DFT-r2SCAN run on tetragonal TiNiAl₂ in I4/mmm, +1.5% uniaxial strain along [001] (remark: doubtful) finished: energy relative to the unstrained cell = -0.293 meV/atom, uniaxial stress, positive in tension = -0.625 GPa
DFT-PBEsol run on NiAs-type SnCu, +0.5% uniaxial strain along [0001] finished: lowest optical phonon at the zone centre (negative if imaginary) = 115.2 cm⁻¹
DFT-PBE run on monoclinic Ti₃Te₄ in C2/m finished: density of states within about 0.2 eV of the Fermi level = 0.928 states/eV per atom
DFT-PBEsol run on Lu2Pb2O7 in C2/m (remark: doubtful) finished: hole mass (harmonic mean over directions) = 3.414 m_e
SevenNet-0 (machine-learned potential) run on trigonal W₂MoCrN₄ in P3m1 finished: formation energy = -0.39 eV/atom
SevenNet-l3i5 (machine-learned potential) run on monoclinic Ti₃VO₈ in C2/m (remark: without LO-TO splitting) finished: highest zone-center phonon frequency = 753 cm-1
DFT (LDA) run on alpha-Ta₂C finished: density of states within about 0.2 eV of the Fermi level = 0.236 states/eV per atom, mean Fermi velocity = 3.946 10⁵ m/s
DFT-PBEsol run on wurtzite ZnSe finished: elastic constant C33 = 124.3 GPa, elastic constant C44 = 23.32 GPa, Poisson's ratio (Hill average) = 0.312, longitudinal speed of sound in a polycrystal = 4.389 km/s, transverse speed of sound in a polycrystal = 2.293 km/s, elastic Debye temperature = 270.8 K; vs measured: ZnSe (F-43m): longitudinal speed of sound = 4.58 km/s, transverse speed of sound = 2.46 km/s, Debye temperature = 271 K (calorimetric, low-temperature heat capacity); ZnSe (zinc blende, F-43m): Poisson's ratio = 0.28